Simulation summary

PBE+D3(BJ) gives AlB7N8 (P-6m2) (pressurized to 6 GPa) a lattice constant a of 2.595 Å, a lattice constant c of 23.94 Å, a density of 2.553 g/cm³, a mean distance to the nearest neighbour of 1.498 Å, a shortest distance from N to its first shell of neighbours of 1.498 Å and a longest distance from N to its first shell of neighbours of 1.498 Å.
In the lab, unstrained WO3 (P21/c) shows a volume of 13.24 Å³/atom (diffraction). r2SCAN predicts that WO3 (Pm-3m) (-1.2% uniaxial strain along [111]) has a volume of 13.8 Å³/atom.
PET-OMat-S (machine-learned potential) gives Sb2RuAlO6 (C2/m) (pressurized to 3 GPa) a volume of 11.9 Å³/atom.
In the lab, InGaO3 (P63/mmc) shows a volume of 11.42 Å³/atom (diffraction). SevenNet-0 (machine-learned potential) predicts that monoclinic InGaO3 (C2/m) has a volume of 12.8 Å³/atom.
SevenNet-l3i5 (machine-learned potential) gives Hg2BeSeTe2 (I-4m2) (remark: without LO-TO splitting) a highest zone-center phonon frequency of 415 cm-1.
PBEsol predicts that ordered Hf0.25Zr0.75O2 (P-4m2) (+1.5% (001) biaxial strain, out-of-plane dimension fixed) has a theoretical band gap of 3.81 eV.
Measurements on WSe2 (monolayer, P63/mmc) find a hole mass of 0.45 m_e (monolayer, temperature dependence of Shubnikov-de Haas oscillation amplitude). optB88-vdW gives 2H-WSe2 (P63/mmc) (+1% uniaxial strain along [1-100]) a hole mass (harmonic mean over directions) of 0.774 m_e.
PBE predicts that FeCuIr4Se8 (F-43m) (uniaxial ε_[001] = +1%, ε_⊥ = 0) (remark: not the ground state) has a net magnetic moment of 0.29 μB/atom.
PBE gives BaSrNI (R3m) (remark: without LO-TO splitting) a highest zone-center phonon frequency of 337 cm-1.
LDA predicts that Pb2HfSnO6 (P4/mmm) has a mean electron effective mass of 0.28 m_e.
PBEsol gives MgCdZnS3 (P3m1) a volume of 22.2 Å³/atom.
Experiment gives Sr2NiWO6 (I4/m) a volume of 12.22 Å³/atom (diffraction). PET-OMat-S (machine-learned potential) gives tetragonal Sr2NiWO6 (remark: not the ground state) a volume of 12.8 Å³/atom.
PBEsol predicts that a sheet of MgCuCl4 has a density of states within about 0.2 eV of the Fermi level of 0.625 states/eV per atom, a spin polarisation near the Fermi level of -96.96 % and a largest spin moment on one atom of 0.510 μB.
rev-vdW-DF2 gives Ge2Y2Te5 (P-3m1) (+3% (0001) biaxial strain, out-of-plane dimension fixed) a theoretical band gap of 0.72 eV.
HSEsol predicts that NaTiAs (P4/nmm) has a theoretical band gap of 0.00 eV.
PBEsol gives AgCuO (Cmcm) ((100) biaxial strain, ε = -1.5%) a longest distance from O to its first shell of neighbours of 1.820 Å and a strain normal to the (100) plane of 1.542 %.
PBE gives KGdCr2O6 (P4/mmm) (-4.5% (001) biaxial strain, out-of-plane dimension fixed) a density of states within about 0.2 eV of the Fermi level of 0.557 states/eV per atom, a spin polarisation near the Fermi level of 97.21 %, a largest spin moment on one atom of 6.794 μB, an energy relative to the unstrained cell of 63.48 meV/atom and a mean in-plane stress, positive in tension of -21.95 GPa.
PBEsol predicts that Sc5YN6 (P2/m) has a density of 4.715 g/cm³, a mean distance to the nearest neighbour of 2.237 Å, a lattice constant a of 5.559 Å, a lattice constant b of 3.208 Å, a lattice constant c of 7.856 Å and a β of the conventional cell of 90.02 °.
PBEsol predicts that Co3PdB2 (Fmm2) (spins alternating (100) planes) has a volume of 9.2 Å³/atom.
MEAM (force field) predicts that Fe4Mn (I4/mmm) (remark: without LO-TO splitting) has a highest zone-center phonon frequency of 277 cm-1.
optB88-vdW predicts that KBiTi2O6 (P4/mmm) (remark: doubtful: it includes the strain energy of another functional's geometry) has a formation energy of -2.71 eV/atom.
PBEsol gives YGa2N3 (C2/c) (fixed YSc2N3 cell) a theoretical band gap of 0.92 eV.
PBE+U predicts that NaNiAs3O9 (P-6c2) has a largest spin moment on one atom of 1.820 μB.
rev-vdW-DF2 gives a sheet of ordered Sn0.5Ge0.5Se (strained +3.6% along both in-plane axes) an ionization energy of 5.35 eV.
PBEsol gives Fe2Mn (I4/mmm) (uniaxial ε_[110] = -4.5%, ε_⊥ = 0) (remark: doubtful) a net magnetic moment of 0.60 μB/atom.
In experiments on unstrained Ti (P63/mmc), the volume is 17.64 Å³/atom (diffraction). MACE-MPA-0 (machine-learned potential) predicts that hcp Ti ((0001) biaxial strain, ε = -0.5%) has a volume of 17.2 Å³/atom.
PBE+U gives Sr2TiPbO6 (Fm-3m) a volume of 13.9 Å³/atom.
In the lab, unstrained CrSi2 (P6222) shows a smallest direct gap of 0.67 eV (optical absorption). r2SCAN gives CrSi2 (P6422) (-1.5% biaxial strain in the (0001) plane) a theoretical smallest direct gap of 0.869 eV.
In experiments on MoP (P-6m2) at ambient pressure, the highest zone-centre phonon is 409 cm⁻¹ (single crystal, Raman at room temperature). LDA gives MoP (P-6m2) (at 5 GPa) (remark: without LO-TO splitting) a highest zone-center phonon frequency of 434 cm-1.
PBE predicts that W3GeSi5 (Fmm2) (at 7.5 GPa) (remark: doubtful) has a density of states within about 0.2 eV of the Fermi level of 0.095 states/eV per atom.
LDA predicts that Cs2Nb2I3Br3 (Amm2) ((001) biaxial strain, ε = -1%) has an energy relative to the unstrained cell of 0.895 meV/atom and a mean in-plane stress, positive in tension of -0.455 GPa.
SevenNet-0 (machine-learned potential) predicts that Cu3Al (P63/mmc) has an energy relative to the Pmmm structure of -37.83 meV/atom.